Calculated properties

compound, space group, system, experiment, method, result
ordered CdSe0.25Te0.75, "R3m, no. 160", (10-10) plane strained biaxially by +1%, -, PBEsol, lattice parameter along the a axis 4.500 Å; c lattice constant 44.69 Å; theoretical density 5.735 g/cc; mean distance to the closest neighbouring atom 2.750 Å; shortest bond length from Cd to its first coordination sphere 2.650 Å; longest Cd bond length in the first coordination shell 2.829 Å
Ag3AsSe3, R3c, at 3 GPa, "Ag3AsSe3 (R3c) at ambient pressure: a = 11.299, c = 8.759 Å (diffraction)", r²SCAN, lattice parameter along the a axis 11.22 Å; c lattice constant 8.454 Å; theoretical density 6.868 g/cc; mean distance to the closest neighbouring atom 2.476 Å; shortest bond length from Ag to its first coordination sphere 2.544 Å; longest Ag bond length in the first coordination shell 2.814 Å
Zr2WTiSi4, "Pm, no. 6", -, -, r²SCAN, lattice parameter along the a axis 5.117 Å; lattice parameter b 3.742 Å; c lattice constant 6.659 Å; theoretical density 6.862 g/cc; mean distance to the closest neighbouring atom 2.525 Å; β (conventional cell) 92.04 deg
Al2NP, "R3m, no. 160", (0001) plane strained biaxially by +2.4%, -, PBEsol, lattice parameter along the a axis 3.528 Å; c lattice constant 17.24 Å; theoretical density 2.652 g/cc; mean distance to the closest neighbouring atom 2.042 Å; shortest bond length from P to its first coordination sphere 2.269 Å; longest P bond length in the first coordination shell 2.345 Å
MgCuZn4O6, P3m1, at 2 GPa, -, PBE, lattice parameter along the a axis 3.263 Å; c lattice constant 15.72 Å; theoretical density 5.102 g/cc; mean distance to the closest neighbouring atom 1.980 Å; shortest bond length from Mg to its first coordination sphere 1.968 Å; longest Mg bond length in the first coordination shell 1.992 Å
ordered Mg0.5Zn0.5, "P63/mmc, no. 194", -1.2% strain applied along the [0001] axis, -, PBE, lattice parameter along the a axis 5.320 Å; c lattice constant 8.876 Å; theoretical density 4.108 g/cc; mean distance to the closest neighbouring atom 2.782 Å; shortest bond length from Zn to its first coordination sphere 2.573 Å; longest Zn bond length in the first coordination shell 2.746 Å
ReSeO6, "P6/mmm, no. 191", external pressure of 1.5 GPa, -, LDA, lattice parameter along the a axis 7.158 Å; c lattice constant 7.469 Å; theoretical density 5.429 g/cc; mean distance to the closest neighbouring atom 1.854 Å; shortest bond length from O to its first coordination sphere 1.823 Å; longest O bond length in the first coordination shell 1.912 Å
Sn3PtS8, R-3m, -, -, PBE, lattice parameter along the a axis 7.440 Å; c lattice constant 17.82 Å; theoretical density 4.711 g/cc; mean distance to the closest neighbouring atom 2.489 Å
Pt4Pd, "C2/m, no. 12", (001) plane strained biaxially by +1%, -, PBEsol, lattice parameter along the a axis 9.262 Å; lattice parameter b 2.791 Å; c lattice constant 6.742 Å; theoretical density 19.60 g/cc; mean distance to the closest neighbouring atom 2.740 Å; shortest bond length from Pt to its first coordination sphere 2.722 Å
orthorhombic PtSi, Pnma, -1.2% biaxial strain in the (001) plane, "PtSi (oP8, Pnma): a = 5.93 Å (on the paper's own axes); unstrained PtSi (MnP type, Pnma): density 12.4 g/cm³", r²SCAN, lattice parameter along the a axis 5.554 Å; lattice parameter b 3.570 Å; c lattice constant 6.013 Å; theoretical density 12.43 g/cc; mean distance to the closest neighbouring atom 2.415 Å; shortest bond length from Pt to its first coordination sphere 2.415 Å
HfTi2Ni3Sn3, "Imm2, no. 44", +0.8% strain applied along the [001] axis, -, PBE, lattice parameter along the a axis 4.240 Å; lattice parameter b 12.71 Å; c lattice constant 6.062 Å; theoretical density 8.196 g/cc; mean distance to the closest neighbouring atom 2.574 Å; shortest bond length from Ni to its first coordination sphere 2.556 Å
GeSi2C3, "Cm, no. 8", -, -, PBEsol, lattice parameter along the a axis 20.49 Å; lattice parameter b 2.576 Å; c lattice constant 6.042 Å; theoretical density 3.592 g/cc; mean distance to the closest neighbouring atom 1.734 Å; β (conventional cell) 107.1 deg
Ca7Co2VO12, R32, -, -, PBE+U, lattice parameter along the a axis 9.207 Å; c lattice constant 10.71 Å
VW4Si10, "I4/mmm, no. 139", -, -, PBE, lattice parameter along the a axis 3.212 Å; c lattice constant 39.30 Å; theoretical density 8.742 g/cc; mean distance to the closest neighbouring atom 2.586 Å; shortest bond length from Si to its first coordination sphere 2.487 Å; longest Si bond length in the first coordination shell 2.670 Å
AuCuSn2, "Pnnm, no. 58", (100) plane strained biaxially by +3%, -, PBE, lattice parameter along the a axis 5.241 Å; lattice parameter b 7.633 Å; c lattice constant 4.521 Å; theoretical density 9.143 g/cc; mean distance to the closest neighbouring atom 2.730 Å; shortest bond length from Au to its first coordination sphere 2.621 Å
VSnS3Se, "P21/m, no. 11", -0.75% strain applied along the [001] axis, -, PBE+D3(BJ), lattice parameter along the a axis 6.381 Å; lattice parameter b 3.477 Å; c lattice constant 10.98 Å; theoretical density 4.703 g/cc; mean distance to the closest neighbouring atom 2.435 Å; shortest bond length from Sn to its first coordination sphere 2.542 Å